1. ThOTe (space group P4/nmm): vdW-DF-cx atomic volume 21 Å3/atom; vs experiment: volume = 21.27 Å³/atom (100 K, diffraction)
2. rhombohedral Bi (space group R-3m): B3LYP atomic volume 42 Å3/atom; vs experiment: volume = 34.99 Å³/atom (4 K, diffraction)